HSEsol gives cubic Cs2KSb (F-43m) a calculated band gap of 1.5 eV.
r²SCAN gives orthorhombic-I ZrO2 (Pbca) a net magnetic moment of 0.0 μB/atom.
r2SCAN+rVV10 gives CsNa2Au3Bi2 (R-3m) a formation energy of -0.4 eV/atom.
r2SCAN+rVV10 predicts that tetragonal NaMn2SbTe (P4/nmm) has a formation energy of -0.5 eV/atom.
r²SCAN predicts that cubic PtSnTe (P213) has a density of 10.46 g/cm³, an energy above competing phases of 14 meV/atom and a cohesive energy of 4.29 eV/atom.
Measurements on YOF (R-3m) find a formation enthalpy of -1235 kJ/mol (powder, 298 K, oxide melt drop solution calorimetry). HSE06+D3 gives rhombohedral yttrium oxyfluoride (R-3m) a formation energy of -4.1 eV/atom.
HSE06 gives Tl2AgBSe4 (P-1) a calculated band gap of 0.7 eV.
Experiment gives CdTe (F-43m) a thermal conductivity of 7.5 W/(m K) (300 K). Boltzmann equation in r2SCAN predicts that zinc-blende CdTe (F-43m) (temperature: 300) has a mean lattice thermal conductivity at 300 K by the Boltzmann equation in r2SCAN of 6.09 W/(m K), a lattice thermal conductivity in its worst direction at 300 K by the Boltzmann equation in r2SCAN of 6.09 W/(m K), a ratio of the best direction's lattice thermal conductivity to the worst's at 300 K by the Boltzmann equation in r2SCAN of 1.00, a mean width of the phonons, as a share of their frequency, at 300 K by the Boltzmann equation in r2SCAN of 2.7 % and a share of the lattice thermal conductivity that is tunnelling between modes at 300 K by the Boltzmann equation in r2SCAN of 2 %.
r2SCAN+rVV10 predicts that hexagonal Cu(IO3)3 (P63) has a net magnetic moment of 0.2 μB/atom.
r²SCAN predicts that monoclinic gallium niobate (C2/m) has a density of 5.04 g/cm³, an energy above competing phases of -11 meV/atom and a cohesive energy of 6.00 eV/atom.
r²SCAN gives cubic ScAlSi (F-43m) a volume of 19 Å³/atom.
r2SCAN+rVV10 predicts that tetragonal RbCr2HTe2 (P4/mmm) has a formation energy of -0.5 eV/atom.
r2SCAN+rVV10 gives trigonal Ca2Mg4As3P (P3m1) a volume of 23 Å³/atom.
r2SCAN+U predicts that RbCuCoF7 (Pc) has a calculated least direct gap of 1.07 eV.
PBEsol gives rhombohedral W2Te3Se (R3m) (compare: mixture) a volume in PBEsol of 24.14 Å³ per atom and a formation energy in PBEsol of -0.202 eV per atom.
r2SCAN+U predicts that tetragonal RbYV2O6 (P4/mmm) has a formation energy of -2.9 eV/atom.